Calculated properties

crystal, symmetry, case, functional, remark, result, experimental value
CdHgZnSe3, No. 8, -, r2SCAN, -, computed VBM–CBM gap 0.56 eV, -
Mg2CrMoO8, Amm2, -2.25% uniaxial strain along [100], LDA, -, computed VBM–CBM gap 2.59 eV, -
PbSbO3, No. 221, -, PET-OMat-S (machine-learned potential), -, cell volume per atom 14.9 Å³/atom, -
Li4TaCo3O8, No. 166, -, PBE+U, -, magnetization M 0.62 μB/atom, -
TiMoTe4, No. 187, [11-20]–[0001] shear strain: +4.5%, r²SCAN+SOC, -, N(E) within ~0.2 eV of EF 0.240 states/eV per atom, -
WCrO6, No. 123, -, PET-OMat-S (machine-learned potential), -, GH 98.56 GPa; VRH-averaged elastic modulus E 239.9 GPa; c11 441.5 GPa; c12 15.34 GPa; c13 0.79 GPa; c33 361.8 GPa, -
rutile TiO2, No. 136, -, PET-OMat-S (machine-learned potential), -, GH 110.5 GPa; VRH-averaged elastic modulus E 282.0 GPa; c11 262.3 GPa; c12 168.8 GPa; c13 151.1 GPa; c33 466.6 GPa, "shear modulus 115 GPa (rutile), Young's modulus 283 GPa (rutile, ceramic), C11 267.4 GPa (rutile, single crystal), C12 176 GPa (rutile, single crystal, 293 K), C13 146 GPa, C33 469.9 GPa (rutile, single crystal)"
NiSi, Pmmn, -, r2SCAN, -, longest Si bond length in the first coordination shell 2.646 Å, -
Sc3PbC, No. 221, -, PET-MAD-S 1.6 (machine-learned potential), -, cell volume per atom 18.8 Å³/atom, -
Nb3VB4, No. 6, -, PBE, -, "⟨dNN⟩ (Nb site, 7-fold coordination) 2.416 Å", -
CdCuCoF6, No. 163, -, PBE+U, -, magnetization M 0.44 μB/atom, -
PtS2, No. 164, -, PBE+D3(BJ), without LO-TO splitting, highest optical phonon frequency at Γ 332 1/cm, "PtS2 (P-3m1): highest zone-centre phonon 343 cm⁻¹ (film, Raman)"
cubic Cs3AlF6, -, uniaxial [111] strain of -1%, PBE, -, cell volume per atom 20.9 Å³/atom, unstrained Cs3AlF6 (Fm-3m): volume 20.26 Å³/atom (diffraction)
L12 Mg3In, -, -, SevenNet-0 (machine-learned potential), -, minimum optical phonon frequency ω_min at the Γ point (imaginary modes negative) 101.9 1/cm, -
Co3Pt2Ni3, No. 6, uniaxial [010] strain of +1.5%, PBEsol, -, lattice constant a 4.478 Å; length of lattice vector b 2.620 Å; c-axis length 8.292 Å; theoretical density 12.90 g cm⁻³; average nearest-neighbor distance ⟨dNN⟩ 2.464 Å; shortest Co–X distance (X in the first shell) 2.415 Å, -
V3Fe3Co2, No. 115, +0.5% (001) biaxial strain, LDA, -, N(E) within ~0.2 eV of EF 1.105 states/eV per atom; spin polarisation near the Fermi level -10.45 %; maximum site-projected spin moment 2.030 μ_B; strain energy 0.439 meV atom⁻¹; avg. in-plane stress (+ = tension) 1.431 GPa, -
Hg5S2Se2Te, R3m, -, LDA, -, E_f -0.23 eV per atom, -
InScMn2O6, P-3m1, -, PBEsol, -, lattice constant a 3.350 Å; c-axis length 11.51 Å; theoretical density 5.427 g cm⁻³; average nearest-neighbor distance ⟨dNN⟩ 1.957 Å; shortest O–X distance (X in the first shell) 1.882 Å; longest O bond length in the first coordination shell 1.935 Å, -
ScCu2AlO4, No. 164, -, MACE-MPA-0 (machine-learned potential), without LO-TO splitting, highest optical phonon frequency at Γ 727 1/cm, -
NbSe2, -, sheet, PBE, -, work function Φ 5.54 eV, -
Ta2O5, No. 59, at the lattice parameters of V2O5, r²SCANh, -, "computed direct gap Eg,dir 3.943 eV", "unstrained Ta2O5 (Amm2): band gap 4.0 eV (powder, diffuse reflectance)"
LuAlTa2O8, No. 3, at the lattice parameters of LuScTa2O8, r²SCAN0, -, computed VBM–CBM gap 6.19 eV, -
t-Te, -, -1% (0001) biaxial strain, PET-MAD-S 1.6+D3(BJ) (machine-learned potential), -, strain energy 0.416 meV atom⁻¹; avg. in-plane stress (+ = tension) -0.187 GPa, -
Ba2Mn2VF12, No. 2, -, r2SCAN, -, maximum site-projected spin moment 4.490 μ_B, -
CLYC (Cs2LiYCl6), -, "under uniaxial strain of +2% in the [110] direction, other dimensions fixed", PBEsol, -, total (electronic + ionic) dielectric constant 11.2, -
In2S, No. 224, -, PBEsol, -, "theoretical density 3.499 g cm⁻³; average nearest-neighbor distance ⟨dNN⟩ 2.722 Å; lattice constant a 6.286 Å; ⟨dNN⟩ (In site, 2-fold coordination) 2.722 Å", In2S (phase not stated): density 5.87 g/cm³
Sb2Te3, No. 15, -, LDA, doubtful: it includes the strain energy of another functional's geometry, E − E(C2/m) 58.71 meV atom⁻¹, -
FeNbTe2Se2, No. 187, -, optB86b-vdW, -, N(E) within ~0.2 eV of EF 0.962 states/eV per atom; spin polarisation near the Fermi level -12.34 %; maximum site-projected spin moment 1.709 μ_B, -
Ta2PbS6, C2/m, -, PBE+D3(BJ), -, computed VBM–CBM gap 0.00 eV, -
BaNiZn, No. 62, -, PBE, -, cell volume per atom 24.4 Å³/atom, -
GaN, -, sheet, LAK, -, ionisation energy 5.51 eV, -
Sr2HfZrO6, P4/mmm, -, SevenNet-l3i5+D3(BJ) (machine-learned potential), -, cell volume per atom 14.3 Å³/atom, -